First-principles data

formula & space group & system & theory & volume per atom [Å³ per atom] & lab value \\
\hline
tetragonal Hf$_{5}$Cu & #123 & - & MACE-MPA-0 (machine-learned potential) & 20.5 & - \\
Si7C & Pmm2 & -2.4% uniaxial strain along [100] & HSE03 & 16.9 & - \\
Pb2Sn2SeSTe2 & P2/m & - & GAM & 33.5 & - \\
cubic PdAl$_{2}$ & #225 & +3.6% (001) biaxial strain & DFT-LDA & 17.1 & - \\
tetragonal ReAlPb & #107 & - & PET-OMat-S (machine-learned potential) & 18.1 & - \\
WRuCu2 & Amm2 & - & HSE03+SOC & 13.3 & - \\
Ga5P4Sb & Cm & - & GFN1-xTB (tight binding) & 23.6 & - \\
orthorhombic HfTa$_{2}$C$_{2}$ & #71 & - & WC & 13.6 & - \\
trigonal Zn$_{2}$In$_{3}$ & #164 & - & r2SCAN meta-GGA & 22.9 & - \\
TaNO & I41md & -1.5% biaxial strain in the (001) plane & optB88-vdW & 13.2 & unstrained TaNO (P21/c): volume 10.66 Å³/atom (diffraction) \\
rhombohedral CdNiC$_{2}$O$_{6}$ & #148 & - & GGA-PBEsol & 10.0 & - \\
orthorhombic copper(I) chromite & #63 & uniaxial [100] strain of +3% & r2SCAN meta-GGA & 11.0 & unstrained CuCrO2 (R-3m): volume 10.91 Å³/atom (diffraction) \\